First-principles data

optB88-vdW run on NbTaV2Se8 (space group P-1) (remark: doubtful: it includes the strain energy of another functional's geometry) finished: mixing energy relative to NbV3Se8 and NbTa3Se8 in the C2/m structure = -2.808 meV/atom
PBE run on HfZrO4 (space group I41/a) finished: density ρ = 8.051 g cm⁻³, average nearest-neighbor distance = 2.072 angstrom, length of lattice vector a = 5.109 angstrom, unit-cell parameter c = 10.55 angstrom, avg. distance from Hf to its 4 NNs = 2.071 angstrom, avg. distance from Zr to its 4 NNs = 2.076 angstrom
HSE06@PBE run on PbI2 (space group Cmce), nanosheet, 1 monolayer finished: electron affinity (EA) = 3.55 eV
MS2 run on ordered Al0.5Ga0.5P0.5As0.5 (space group Pmc2_1), (010) face, 20.4 Å thick film (remark: doubtful: it includes the strain energy of another functional's geometry) finished: surface energy γ = 0.68 J m-2
MACE-MPA-0 (machine-learned potential) run on NiAgCu4 (space group Cm) finished: lowest ω_opt(Γ) (< 0 if imaginary) = 109.1 cm⁻¹
HSE06 run on HgReO3 (space group Pm-3m) finished: calculated E_g = 0.00 eV
PET-MAD-S 1.6 (machine-learned potential) run on Ta2Nb3N5 (space group Amm2) finished: bulk modulus B = 273 GPa
PBEsol run on ordered AlP0.8As0.2 (space group Cm), neutral point defect V(P) (site 1 of 2), supercell size: 30 atoms, reference: pure elements (remark: doubtful: it relaxed to a cell whose proportions differ from the given one's by over 8%) finished: E_form = 4.15 eV
GLLB-SC run on wurtzite ZnSe (space group P63mc) finished: calculated E_g = 2.41 eV; vs observed: band gap 2.8 eV (wurtzite)
HSE06@PBE run on AgCl (space group P6_3mc), (10-10) face, 7.3 Å thick film finished: calculated E_g = 2.81 eV; vs observed: bulk AgCl (Fm-3m): band gap 3.0 eV
PBEsol run on GaAl2As3 (space group Immm), (001) face, 22.4 Å thick film finished: average nearest-neighbor distance = 2.585 angstrom, distance between the top and bottom atomic planes of the slab = 20.93 angstrom, separation of the closest pair of atoms = 2.505 angstrom
PBEsol run on RuIrSi4 (space group P4/mmm), Fe substituting for Ru, 1 in 4 finished: electronic DOS in a window of about ±0.4 eV centered on the Fermi energy = 0.537 states/eV per atom
r²SCAN run on Ta2NbSi6 (space group C222), (001) face, 19.7 Å thick film (remark: doubtful: it includes the strain energy of another functional's geometry) finished: surface energy γ = 2.54 J m-2
PET-OMAD-S (machine-learned potential) run on Al3In3Se4S2, nanosheet finished: heat of formation = -0.61 eV per atom
PBE run on InAlAsSb (space group R3m), neutral H interstitial, 28-atom cell, from the pure elements (remark: doubtful: it includes the strain energy of another functional's geometry) finished: E_form = 0.79 eV
rev-vdW-DF2 run on Al2In2Sb3N (space group Cmm2) (remark: doubtful: this method may have relaxed the cell to another structure than the given one) finished: electronic DOS in a window of about ±0.4 eV centered on the Fermi energy = 0.312 states/eV per atom
PBE run on LaSb2As3 (space group Amm2), at a (10-10) biaxial strain of +1.5%, indices referred to the ordered structure's axes finished: electronic DOS in a window of about ±0.4 eV centered on the Fermi energy = 0.395 states/eV per atom
PBE+D3(BJ) run on MoVSTe3 (space group P3m1), neutral point defect v(Te) (site 2 of 3), supercell of 24 atoms finished: avg. 1NN radial relaxation around the defect (+ outward, − inward) = 0.247 angstrom, maximum host-atom displacement Δr_max = 1.778 angstrom
PBEsol run on ordered Na0.5Li0.5NbO3 (space group R3), neutral point defect V(Li), supercell size: 40 atoms, reference: pure elements finished: E_form = 4.97 eV
Stillinger-Weber (force field) run on Zn5SeTe4 (space group R3m) (remark: without LO-TO splitting) finished: top zone-centre optical mode = 305 cm⁻¹
PBE run on ordered HfSe0.75S0.25Te, nanosheet (remark: doubtful: the cell and its end members may not have kept one structure) finished: alloy formation energy referenced to the corresponding HfSeTe and HfSTe sheets = -1.133 meV/atom
r²SCAN run on In4O3Te3 (space group Cm), (010) face, 8.3 Å thick film (remark: doubtful: it includes the strain energy of another functional's geometry) finished: surface energy γ = 0.34 J m-2
r²SCAN+D3(BJ)-ATM run on TiGeSi2N4O2 (space group P1) finished: mixing energy relative to GeSiN2O and TiSiN2O in the P21 structure = 14.81 meV/atom
BLYP run on HfTiN (space group Pmn2_1), (100) face, 4.7 Å thick film finished: electronic DOS in a window of about ±0.2 eV centered on the Fermi energy = 1.006 states/eV per atom